DFT results

| Crystal | Symmetry | Theory | Lattice constant a [Å] | Lattice constant c [Å] | expt. |
|---|---|---|---|---|---|
| Na3MoO4Cl | P4/nmm | HSEsol | 7.428 | 5.288 | a = 7.494, c = 5.341 Å (296 K, diffraction) |